PET-OMat-S (machine-learned potential) gives Bi2CuMnO6 (C2/m) (remark: not the ground state; without LO-TO splitting) a top optical phonon of 565 cm⁻¹.
SevenNet-0 (machine-learned potential) predicts that CGa2Ru2Y (P4/mmm) (remark: without LO-TO splitting) has a top optical phonon of 282 cm⁻¹.
SevenNet-l3i5 (machine-learned potential) predicts that CdInSbSe (R3m) (remark: without LO-TO splitting) has a top optical phonon of 188 cm⁻¹.
r²SCAN gives AsCsZn (C2/m) (remark: without LO-TO splitting) a top optical phonon of 266 cm⁻¹.
r²SCAN predicts that Ag2HgS4Sn (I-42m) (remark: without LO-TO splitting) has a top optical phonon of 335 cm⁻¹.
r²SCAN predicts that B2 RuZr (Pm-3m) (remark: without LO-TO splitting) has a top optical phonon of 187 cm⁻¹.
GFN1-xTB (tight binding) gives GeSiSn (P3m1) (remark: without LO-TO splitting) a top optical phonon of 438 cm⁻¹.
PET-OMat-S (machine-learned potential) predicts that SrMg3Pd2 (P6/mmm) (remark: without LO-TO splitting) has a top optical phonon of 337 cm⁻¹.
PBEsol predicts that GaInN2 (P3m1) (uniaxially strained by -2% along [0001]) (remark: without LO-TO splitting) has a top optical phonon of 658 cm⁻¹.
PET-MAD-S 1.6 (machine-learned potential) gives AgInSe (Cmcm) (at the lattice parameters of KInSe) (remark: without LO-TO splitting) a top optical phonon of 185 cm⁻¹.
BEEF-vdW predicts that Al2RuTi (P-6m2) (remark: without LO-TO splitting) has a top optical phonon of 350 cm⁻¹.
EAM (force field) gives tetrataenite (FeNi) (remark: without LO-TO splitting) a top optical phonon of 512 cm⁻¹.
Experiment gives unstrained In2Si2O7 (C2/m) a highest zone-centre phonon of 1175 cm⁻¹ (infrared spectroscopy). HSE06 gives thortveitite-type indium disilicate (uniaxially strained by -1% along [001]) (remark: without LO-TO splitting) a top optical phonon of 1161 cm⁻¹.
HSE06+D3(BJ) predicts that Au2SnTe3 (Cmc21) (remark: doubtful: the cells may differ in a second way, such as a distortion that only some of them made, so their differences needn't come from the stated change; without LO-TO splitting) has a top optical phonon of 205 cm⁻¹.
r²SCAN predicts that AsCdClO2 (P21/m) (remark: without LO-TO splitting) has a top optical phonon of 670 cm⁻¹.
PBEsol predicts that Pt3Ru5 (P-6m2) (remark: without LO-TO splitting) has a top optical phonon of 272 cm⁻¹.
PET-OMat-S (machine-learned potential) gives Sn5Ge4C3 (Cm) (remark: without LO-TO splitting) a top optical phonon of 995 cm⁻¹.
r²SCAN predicts that NiSrZn2 (R3m) (remark: without LO-TO splitting) has a top optical phonon of 230 cm⁻¹.
r²SCAN predicts that YBi3O4Se2 (Amm2) (+0.5% biaxial strain in the (001) plane) (remark: without LO-TO splitting) has a top optical phonon of 517 cm⁻¹.
PET-OMat-S (machine-learned potential) gives AlIn2N2Sb (P3m1) (remark: without LO-TO splitting) a top optical phonon of 772 cm⁻¹.
r²SCAN gives Au3Cs3P2 (R-3m) (remark: without LO-TO splitting) a top optical phonon of 309 cm⁻¹.
PBEsol predicts that CaGa4P4S (R3m) (remark: without LO-TO splitting) has a top optical phonon of 382 cm⁻¹.
HSE06 gives Hf2WAl3 (R-3m) (+3% uniaxial strain along [0001]) (remark: without LO-TO splitting) a top optical phonon of 494 cm⁻¹.
r²SCAN gives F5KRbSc (Pmmm) (remark: without LO-TO splitting) a top optical phonon of 541 cm⁻¹.
SevenNet-0 (machine-learned potential) predicts that BaMgIn3 (I-4m2) (+1% biaxial strain in the (001) plane) (remark: without LO-TO splitting) has a top optical phonon of 166 cm⁻¹.
As measured, In2O3 (cubic bixbyite, Ia-3) has a highest zone-centre phonon of 628 cm⁻¹ (powder, 300 K, Raman scattering). HSE06 gives In2O3 (C2/m) (remark: without LO-TO splitting) a top optical phonon of 648 cm⁻¹.
PBEsol gives BBiSi2 (I-42d) (remark: without LO-TO splitting) a top optical phonon of 694 cm⁻¹.
r²SCAN predicts that HgPbTe2 (Pmn21) (at p = 1 GPa) (remark: without LO-TO splitting) has a top optical phonon of 141 cm⁻¹.
PET-MAD-S 1.6 (machine-learned potential) predicts that F6GaY (R-3) (remark: without LO-TO splitting) has a top optical phonon of 605 cm⁻¹.
PBEsol gives Hg2Mg2Se3Te (P-4m2) ((100) biaxial strain, ε = -1.6%) (remark: without LO-TO splitting) a top optical phonon of 287 cm⁻¹.
r²SCAN gives Cd3Hg2Te5 (R3m) (remark: without LO-TO splitting) a top optical phonon of 153 cm⁻¹.
optB88-vdW gives PbSiSn2 (I-42d) (uniaxially strained by +2% along [110]) (remark: without LO-TO splitting) a top optical phonon of 288 cm⁻¹.